r2SCAN meta-GGA predicts that BaRh2Sn (R-3m, no. 166) (-1.5% axial strain in the [0001] direction) has an average lateral strain of 0.168 %.

DFT (PBEsol) predicts that Ag2InGaGeO6 (C2, no. 5) has a calculated Eg of 0.71 eV.

HSE06 hybrid DFT predicts that BaPdZn2Sn (Imm2, no. 44) (pressure: 2 GPa) (remark: without LO-TO splitting) has a highest-frequency Γ mode without LO–TO splitting of 191 cm^-1.

r²SCAN+SOC gives Ru3ZnGe2 (P4/mmm, no. 123) a V/N of 13.5 Å³ per atom.

MACE-MPA-0 (machine-learned potential) predicts that PtNi3O6 (R3, no. 146) (under biaxial strain of +1% in the (0001) plane) has an elastic strain energy of 1.477 meV atom⁻¹ and an average of the two in-plane principal stresses (tension taken as positive) of 2.290 GPa.

HSE06+D3 predicts that SbSeBr (P3m1) has a calculated Eg of 1.44 eV. Experimentally, SbSeBr (Pnma) has a band gap of 1.92 eV (single crystal, photoconductivity spectrum).

DSH predicts that BeHgZnS3 (Imm2, no. 44) has a calculated minimum direct band gap of 2.839 eV.

AM05 predicts that PdCd (P4/mmm, no. 123) has a V/N of 16.6 Å³ per atom. Experiment gives it a volume of 16.64 Å³/atom (diffraction).

r2SCAN meta-GGA gives Sc2Au4Cu2B (I4/mmm, no. 139) a V/N of 16.0 Å³ per atom.

HSE06 hybrid DFT gives HfSiC2 (Pmn21) an electronic DOS in a window of about ±0.2 eV centered on the Fermi energy of 0.103 states/eV per atom.

DFT (PBEsol) gives Sr4ZnO5 (I4/mmm, no. 139) a ΔEf of -2.42 eV atom⁻¹.

r2SCAN meta-GGA gives InGa2Sb3 (I-4m2, no. 119) (pressure: 2 GPa) a lowest ω_opt(Γ) (< 0 if imaginary) of 50.17 cm^-1, a κl,avg (300 K) of 14.40 W/(m·K), an in-plane (⊥ c) lattice thermal conductivity at 300 K of 15.84 W/(m·K) and a direction-averaged lattice contribution to the thermal conductivity at 300 K with every element isotopically pure of 14.58 W/(m·K).